DFT results

| compound | space group | system | theory | remark | theoretical band gap [eV] | expt. |
|---|---|---|---|---|---|---|
| tetragonal La2Te | I4/mmm | - | PBEsol | - | 0.00 | - |
| rutile TiO2 | P42/mnm | - | DD-RSH-CAM | - | 4.06 | band gap 3.0 eV (rutile, bulk) |
| hexagonal KCoO2 | P63/mmc | - | r2SCAN+U | - | 2.73 | - |
| orthorhombic GaTaBr8 | Cmcm | - | HSE06 | - | 3.08 | - |
| Cu2InAlSe4 | I-4 | - | HSE06 | - | 1.51 | - |
| ZnSb2O6 | P42/mnm | - | an optimally tuned hybrid with spin-orbit coupling | - | 3.60 | band gap 3.31 eV (single crystal, 295 K, UV-vis absorption edge) |
| tetragonal TlLaTiO4 | P4/nmm | - | HSE06 | - | 3.56 | - |
| monoclinic Hf6N5 | C2/m | - | PBEsol | - | 0.00 | - |
| tetragonal DyNbO4 | - | - | HSE06 | 4f levels left out | 5.45 | DyNbO4 (monoclinic fergusonite, C2/c): band gap 4.9 eV (powder, 300 K, diffuse reflectance) |
| orthorhombic HfAsTe | Immm | - | r2SCAN+rVV10 | - | 0.00 | - |
| cubic Sc3Ga5O12 | Ia-3d | start: HSE06 | G0W0@HSE06 with spin-orbit coupling | - | 6.54 | - |
| trigonal Hf3Fe8Ga | P3m1 | - | r2SCAN | - | 0.00 | - |
| tetragonal AgCdAlTe3 | I-42d | - | r2SCAN+rVV10 | - | 1.38 | - |
| cubic Cu4AgSn | F-43m | - | r2SCAN | - | 0.00 | - |
| triclinic TlSeS2 | P1 | - | HSE06 | - | 1.32 | - |
| rhombohedral Co5Al4Ge | R-3m | - | r2SCAN | - | 0.00 | - |
| BaCN2 | R-3c | - | HSE06 | - | 3.28 | - |
| cubic NbFeSb | F-43m | - | r2SCAN+rVV10 | - | 0.75 | band gap 0.51 eV (at an unstated temperature, from high-temperature transport measurements) |
| orthorhombic Sr4GaON3 | Pbca | - | HSE06 | - | 2.29 | - |
| rhombohedral HoAu3Ga7 | R-3c | - | r2SCAN+rVV10 | 4f levels left out | 0.00 | - |
| Ba3SiO5 | I4/mcm | - | r2SCAN0 | - | 6.04 | - |
| Sr2Hf7O16 | R-3 | - | HSE06 | - | 6.15 | - |
| monoclinic LaTaN3 | P21/c | - | DD-r2SCANH with spin-orbit coupling | - | 1.34 | - |
| Mn3Ir5 | Cmmm | - | r2SCAN | - | 0.00 | - |
| NaLaTa2O7 | I-4m2 | - | HSE06 | - | 3.85 | - |
| Ge2S3 | C2 | - | HSE06 | - | 2.75 | - |
| CaFe2O4-type SrIn2O4 | - | - | an optimally tuned hybrid with spin-orbit coupling | - | 4.05 | band gap 3.6 eV (tunnel structure) |
| Ir2BrCl5 | Cm | - | r2SCAN | - | 2.05 | - |
| rhombohedral MgAl2Se4 | R-3m | - | r2SCAN+rVV10 | - | 1.74 | - |
| cinnabar-type HgSe | - | - | DD-RSH-CAM with spin-orbit coupling | - | 1.46 | HgSe (F-43m): band gap 0.0 eV (zero-gap material) |
| CaO2 | I4/mmm | - | DD-RSH-CAM | - | 7.20 | - |
| Al2SiSe | I-42d | - | HSE06 | - | 1.77 | - |